Calculated properties

hexagonal disilver oxide (P-3m1); DFT-PBEsol; calculated E<sub>gap</sub>: 0.0 eV [expt.: Ag2O (Pn-3m): band gap 1.2 eV (300 K)]
Zn<sub>2</sub>SSe (P6<sub>3</sub>mc), (10-10) surface plane, slab thickness = 10.1 Å; PBE0@PBE; calculated minimum direct energy gap: 3.455 eV
Bi3SbSeTe5 (Cm), (010) surface, 4.3 Å film; LAK (remark: doubtful: it includes the strain energy of another functional's geometry); specific surface energy: 0.1 J m-2
manganous sulfide (R-3m), substitutional Ga impurity at the Mn site (Ga<sub>Mn</sub>), site fraction 1/14; DFT-PBEsol; total spin magnetic moment of the cell: 4.001 Bohr magnetons; largest on-site spin moment: 4.036 Bohr magnetons
KAuS (Cmcm), (100) surface plane, slab thickness = 9.4 Å; DFT-PBEsol; specific surface energy: 0.2 J m-2
MgCdZnTe3 (P63mc), (10-10) surface, 3.9 Å film; DFT (LDA); electron affinity χ: 3.5 eV
tetragonal DyFe2Ge2 (I4/mmm, tetragonal); DFT-PBE; net magnetization: 1.2 Bohr magnetons per atom [expt.: saturation moment per atom 2.04 μB (in a saturating field, along c, 2 K, SQUID magnetisation at 55 kOe)]
La<sub>4</sub>BiSb (I4mm), substitutional Sn impurity at the Sb site (Sn<sub>Sb</sub>), site fraction 1/5; DFT-PBE; ΔE<sub>sub</sub>: 0.9 eV
PbSnS<sub>2</sub> (Amm2), (010) surface plane, slab thickness = 8.1 Å; DFT-r2SCAN; ionization potential (IP): 5.4 eV
NbZr<sub>3</sub>O<sub>8</sub> (Pmm2); rVV10 (remark: doubtful); D(E) averaged from about 0.4 eV below to about 0.4 eV above E<sub>F</sub>: 0.299 states/eV per atom
In<sub>2</sub>GaP<sub>2</sub>Bi (P3m1), ε<sub>biaxial</sub> = -1%, strain plane (0001) in the ordered-cell basis; DFT-PBEsol; D(E) averaged from about 0.4 eV below to about 0.4 eV above E<sub>F</sub>: 0.072 states/eV per atom
TiNbRu<sub>2</sub> (Fm-3m); PET-OMat-S (machine-learned potential); mean atomic volume: 15 Å³/atom
TiSi<sub>3</sub>C<sub>4</sub> (P3m1), (11-20) surface plane, slab thickness = 6.3 Å; DFT (LDA); electron affinity χ: 4.1 eV
diarsenic triselenide (P2<sub>1</sub>/c); PBE+D3(BJ); enthalpy of formation: -0.1 eV atom⁻¹ [expt.: formation enthalpy -86.11 kJ/mol, or -0.1785 eV/atom (powder, 298.15 K, fluorine combustion calorimetry)]
dicesium oxide (R-3m), (11-20) surface plane, slab thickness = 8.5 Å; DFT-PBE; average nearest-neighbor distance: 2.662 Å; height difference between the highest and lowest nuclei in the film: 6.865 Å; closest atom–atom distance: 2.605 Å
TiNbAlC (P-3m1), (11-20) surface plane, slab thickness = 6.1 Å; DFT-r2SCAN; D(E) averaged from about 0.2 eV below to about 0.2 eV above E<sub>F</sub>: 0.619 states/eV per atom
Y<sub>2</sub>HfSiO<sub>7</sub> (Cm), (010) surface plane, slab thickness = 13.8 Å; DFT-PBEsol; ionization potential (IP): 5.6 eV
B2 AlNi (Pm-3m), (110) surface, 10.2 Å film; DFT-r2SCAN (remark: doubtful: it includes the strain energy of another functional's geometry); specific surface energy: 1.8 J m-2
elemental silicon, (001) surface plane, film thickness: 10.9 Å, termination: H; DFT-PBE; electron affinity χ: 3.8 eV
Ge<sub>2</sub>SbGaTe<sub>5</sub> (P3m1), substitutional Cd impurity at the Ga site (Cd<sub>Ga</sub>), site fraction 1/4; DFT (LDA); D(E) averaged from about 0.4 eV below to about 0.4 eV above E<sub>F</sub>: 0.340 states/eV per atom
chalcopyrite CGSe (I-42d), (110) surface plane, slab thickness = 6.0 Å; DFT-PBE; electron affinity χ: 4.6 eV [expt.: CuGaSe2 (I-42d): electron affinity 4 eV]
In<sub>3</sub>Ga<sub>4</sub>P<sub>5</sub>As<sub>2</sub> (Cm), substitutional Si impurity at the As site (Si<sub>As</sub>) (next to 3 Ga and 1 In), site fraction 1/4; DFT-PBE; ΔE<sub>sub</sub>: 1.5 eV
HfMoN<sub>2</sub> (P-6m2); DFT-r2SCAN; a-axis lattice constant: 3.619 Å; c lattice constant: 4.432 Å; crystallographic density D<sub>x</sub>: 9.994 g/cm³; average nearest-neighbor distance: 2.089 Å; closest atom–atom distance: 2.089 Å
Y2Al5InN8 (R-3m); PW91; mean atomic volume: 11 Å³/atom